Calculated properties

Task: estimate the DFT (r2SCAN) result for Ga2SeSTe [Cc].
Answer: enthalpy of formation -0.67 eV atom⁻¹

Q: What does SevenNet-0 (machine-learned potential) give for Pb2LaTaO6 [R-3]?
A: The enthalpy of formation is -2.36 eV atom⁻¹.

Q: What does DFT (PBEsol) give for HgZnCdSe3 [Cc]?
A: The lowest zone-centre optic mode frequency (negative when imaginary) is 26.97 cm-1.

Task: estimate the DFT (PBEsol) result for Hf2CrMn2Fe [C2/m].
Answer: volume per atom 13.8 Å³ per atom

Task: estimate the SevenNet-l3i5 (machine-learned potential) result for Ca2CuZn6 [P-3m1].
Answer: volume per atom 18.6 Å³ per atom

Task: estimate the DFT (r2SCAN) result for Cs2MoOI5 [I4mm] (remark: not the ground state).
Answer: enthalpy of formation -1.37 eV atom⁻¹

Q: What does hybrid DFT (HSE06) give for AgZn2InSe4 [I-42m] (remark: without LO-TO splitting)?
A: The maximum zone-center phonon frequency (no LO-TO splitting) is 221 cm-1.

Q: What does DFT (PBEsol) give for Bi8PdRh3 [C2/m]?
A: The volume per atom is 23.6 Å³ per atom.

Task: estimate the HISS result for BaSe3 [P-421m].
Answer: calculated band gap 2.33 eV
Experiment gives it a band gap of 1.6 eV (powder, optical absorption edge).

Q: What does DFT-LDA give for P2O3 [R3m]?
A: The calculated lowest direct bandgap is 3.981 eV.

Task: estimate the PET-OMAD-S (machine-learned potential) result for Ti2Ru [P4/mmm].
Answer: volume per atom 14.9 Å³ per atom

Q: What does MACE-MPA-0 (machine-learned potential) give for Ga4Al3Sb4As3 [R3m]?
A: The volume per atom is 27.0 Å³ per atom.

Task: estimate the rVV10 result for Sc2SiGeSe6 [R3].
Answer: electron band mass 0.99 m₀

Q: What does DFT (PBEsol) give for Ru3CoNi2 [Pmmm]?
A: The lowest zone-centre optic mode frequency (negative when imaginary) is 116.1 cm-1.

Task: estimate the DFT-LDA result for SrAu2Si2 [I4/mmm].
Answer: electronic DOS in a window of about ±0.2 eV centered on the Fermi energy 0.312 states/eV per atom

Q: What does DFT (r2SCAN) give for Hf3C2N [I4/mmm]?
A: The enthalpy of formation is -1.51 eV atom⁻¹.

Task: estimate the DFT (r2SCAN) result for InAl5N4Sb2 [R3].
Answer: enthalpy of formation -0.60 eV atom⁻¹

Task: estimate the PET-MAD-S 1.6 (machine-learned potential) result for AcSBr [P4/nmm] (+1.2% uniaxial strain along [001]).
Answer: volume per atom 31.6 Å³ per atom

Task: estimate the hybrid DFT (HSE06) result for Tl2SCl4IBr [I4mm].
Answer: calculated band gap 2.18 eV

Q: What does DFT (r2SCAN) give for MgCN2 [R-3m]?
A: The 300 K lattice thermal conductivity (LTC) transverse to the c axis is 26.86 W/(m·K) and the c-axis lattice thermal conductivity at 300 K is 30.52 W/(m·K).

Task: estimate the DFT (PBEsol) result for super-Cmcm InSb (-1.2% uniaxial strain along [001]).
Answer: maximum first-shell bond length around indium 3.458 Å and average strain perpendicular to the loading direction 0.246 %

Task: estimate the DFT (PBEsol) result for NbV2Si [Ama2] (remark: without LO-TO splitting).
Answer: maximum zone-center phonon frequency (no LO-TO splitting) 336 cm-1

Q: What does DFT (r2SCAN) give for Na2ScInCl6 [R3] (remark: without LO-TO splitting)?
A: The maximum zone-center phonon frequency (no LO-TO splitting) is 280 cm-1.

Q: What does DFT (PBEsol) give for Sn2Si2CGe3 [Amm2] (remark: without LO-TO splitting)?
A: The maximum zone-center phonon frequency (no LO-TO splitting) is 507 cm-1.

Q: What does hybrid DFT (HSE06) give for CuBiZrS4 [Imma] (at 0.5 GPa)?
A: The calculated band gap is 0.96 eV.

Q: What does DFT (PBEsol) give for Al4N3P [P-43m] (at 12 GPa)?
A: The volume per atom is 11.8 Å³ per atom.

Q: What does PET-OMAD-S (machine-learned potential) give for CaAgBi [F-43m]?
A: The shear modulus (VRH average) is 23.24 GPa, the E_Hill is 59.80 GPa, the elastic constant C11 is 69.75 GPa, the elastic constant C12 is 35.25 GPa, the elastic constant C44 is 28.37 GPa and the Hill-averaged Poisson ratio is 0.287.

Task: estimate the PET-OMAD-S (machine-learned potential) result for α-quartz GeO2 (-1.5% biaxial strain in the (0001) plane).
Answer: energy relative to the unstrained structure 1.243 meV atom⁻¹ and mean biaxial stress (tension positive) -1.010 GPa

Q: What does DFT (r2SCAN) give for Ca3La3Rh3PdPt2 [C2]?
A: The volume per atom is 23.3 Å³ per atom.

Q: What does DFT-LDA give for Au2Cu3In [P-6m2] (on the lattice of Au2Ag3In) (remark: doubtful: a control may not isolate what it is meant to, or may not be quite as described)?
A: The electronic DOS in a window of about ±0.2 eV centered on the Fermi energy is 0.301 states/eV per atom.

Task: estimate the DFT (r2SCAN) result for PtCuAl [P-3m1].
Answer: electronic DOS in a window of about ±0.2 eV centered on the Fermi energy 0.293 states/eV per atom, Drude plasma energy ħω_p averaged over directions 7.687 eV, basal-plane Drude plasma energy ħω_p 7.815 eV, Drude ħω_p (c-axis component) 7.424 eV, ⟨ρλ⟩ (orientational average) 8.646 10⁻¹⁶ Ω m² and ρλ perpendicular to the c-axis 8.310 10⁻¹⁶ Ω m²

Q: What does hybrid DFT (HSE06) give for WPt8 [I4/mmm]?
A: The volume per atom is 15.1 Å³ per atom.